DFT results

RbAuC2 in P4/mmm
functional: LDA
elastic constant C33: 445.9 GPa
elastic constant C44: 0.78 GPa
Poisson's ratio (Hill average): 0.304

RbTlZn2Sb2 in P-3m1
functional: r²SCAN
elastic constant C33: 33.57 GPa
elastic constant C44: 14.31 GPa
Poisson's ratio (Hill average): 0.239
longitudinal speed of sound in a polycrystal: 3.116 km/s
transverse speed of sound in a polycrystal: 1.825 km/s
elastic Debye temperature: 191.1 K

ZrScZn4 in P63mc
functional: r²SCAN
elastic constant C33: 186.2 GPa
elastic constant C44: 61.12 GPa
Poisson's ratio (Hill average): 0.252
longitudinal speed of sound in a polycrystal: 5.244 km/s
transverse speed of sound in a polycrystal: 3.019 km/s
elastic Debye temperature: 392.3 K

CaBaTi2O6 in P4mm, on the lattice of CaPbTi2O6
functional: GGA-PBEsol
elastic constant C33: 58.93 GPa
elastic constant C44: 53.45 GPa
Poisson's ratio (Hill average): 0.282
longitudinal speed of sound in a polycrystal: 5.662 km/s
transverse speed of sound in a polycrystal: 3.119 km/s
elastic Debye temperature: 451.1 K

carbon dioxide in P42/mnm
functional: PBEsol+D3(BJ)
elastic constant C33: 9.02 GPa
elastic constant C44: 5.76 GPa
Poisson's ratio (Hill average): 0.258
expt.: CO2 (Pa-3): Poisson's ratio 0.26 (80 K)

Gd3ZrO in P-4m2
functional: r²SCAN
elastic constant C33: 105.0 GPa
elastic constant C44: 52.78 GPa
largest spin moment on one atom: 7.152 μB
Poisson's ratio (Hill average): 0.254
longitudinal speed of sound in a polycrystal: 3.760 km/s
transverse speed of sound in a polycrystal: 2.160 km/s

YNi2TaO6 in R3, on the lattice of ScNi2TaO6
functional: GGA-PBEsol
elastic constant C33: 241.2 GPa
elastic constant C44: 73.05 GPa
largest spin moment on one atom: 1.321 μB
Poisson's ratio (Hill average): 0.372
longitudinal speed of sound in a polycrystal: 6.046 km/s
transverse speed of sound in a polycrystal: 2.726 km/s

Ta3TiV2Pt2 in I4mm
functional: GGA-PBEsol
elastic constant C33: 313.0 GPa
elastic constant C44: 72.25 GPa
Poisson's ratio (Hill average): 0.373
longitudinal speed of sound in a polycrystal: 4.590 km/s
transverse speed of sound in a polycrystal: 2.066 km/s
elastic Debye temperature: 277.8 K

IrRu4Ag in P3m1, on the lattice of IrCo4Ag
functional: r²SCAN
elastic constant C33: 837.3 GPa
elastic constant C44: 139.3 GPa
Poisson's ratio (Hill average): 0.321
longitudinal speed of sound in a polycrystal: 6.982 km/s
transverse speed of sound in a polycrystal: 3.588 km/s
elastic Debye temperature: 513.7 K

Y6Al3O2 in I4/mmm, on the lattice of Y6In3O2
functional: r²SCAN
elastic constant C33: 83.69 GPa
elastic constant C44: 26.41 GPa
Poisson's ratio (Hill average): 0.261
longitudinal speed of sound in a polycrystal: 4.996 km/s
transverse speed of sound in a polycrystal: 2.840 km/s
elastic Debye temperature: 323.1 K

Sn5C4O in R-3m
functional: GGA-PBEsol
elastic constant C33: 272.0 GPa
elastic constant C44: 29.87 GPa
Poisson's ratio (Hill average): 0.337
longitudinal speed of sound in a polycrystal: 5.036 km/s
transverse speed of sound in a polycrystal: 2.494 km/s
elastic Debye temperature: 347.4 K

MgCoGa in P4/nmm
functional: GGA-PBEsol
elastic constant C33: 139.4 GPa
elastic constant C44: 22.87 GPa
Poisson's ratio (Hill average): 0.312
longitudinal speed of sound in a polycrystal: 4.852 km/s
transverse speed of sound in a polycrystal: 2.537 km/s
elastic Debye temperature: 339.1 K

Ag2SnCl6 in R-3
functional: rev-vdW-DF2
elastic constant C33: 24.67 GPa
elastic constant C44: 7.05 GPa
Poisson's ratio (Hill average): 0.295
longitudinal speed of sound in a polycrystal: 2.719 km/s
transverse speed of sound in a polycrystal: 1.466 km/s
elastic Debye temperature: 168.5 K

strontium dichloride in R-3m
functional: HSE06+D3
elastic constant C33: 13.33 GPa
elastic constant C44: 5.58 GPa
Poisson's ratio (Hill average): 0.310
expt.: SrCl2 (fluorite, Fm-3m): Poisson's ratio 0.328 (300 K, Hill average from single-crystal constants, resonance)

SrBr2 in R-3m
functional: rev-vdW-DF2
elastic constant C33: 13.84 GPa
elastic constant C44: 6.35 GPa
Poisson's ratio (Hill average): 0.298

BiSF in P4/nmm, on the lattice of YSF
functional: r²SCAN
elastic constant C33: 235.3 GPa
elastic constant C44: 46.91 GPa
Poisson's ratio (Hill average): 0.331
longitudinal speed of sound in a polycrystal: 5.162 km/s
transverse speed of sound in a polycrystal: 2.594 km/s
elastic Debye temperature: 342.2 K